First-principles data

LaCo2Si2 (Fmmm) by hybrid DFT (HSE06) → average volume per atom 15.7 Å³ per atom; vs measured: LaCo2Si2 (I4/mmm): volume 16.27 Å³/atom (diffraction)
O10SbTaV2 (Amm2) by DFT (PBEsol) → average volume per atom 15.3 Å³ per atom
CsF6LiPt (P312) by PBEsol+U → average volume per atom 17.7 Å³ per atom
CsRb3Pd2Te4 (C2) by vdW-DF-C09 → average volume per atom 34.7 Å³ per atom
PtS3SeTa (Pm) by HSE06+D3(BJ) → average volume per atom 18.2 Å³ per atom
CSiTaTi (Pmm2) by vdW-DF2 → average volume per atom 14.9 Å³ per atom
AgIr7 (P4/mmm) by HSE12s+SOC → average volume per atom 14.4 Å³ per atom
Pt2CuAl (Pmmm) by LAK → average volume per atom 14.2 Å³ per atom
VNO (P21/c) by DFT (r2SCAN) → average volume per atom 8.9 Å³ per atom
CoMn2Pd3Ti3Zr3 (Cmm2) by DFT (r2SCAN) → average volume per atom 15.6 Å³ per atom
BrIOSr2 (C2/m) by r2SCAN+D4 → average volume per atom 32.8 Å³ per atom
Au2Cu2La (I4/mmm) by hybrid DFT (HSE06) → average volume per atom 20.2 Å³ per atom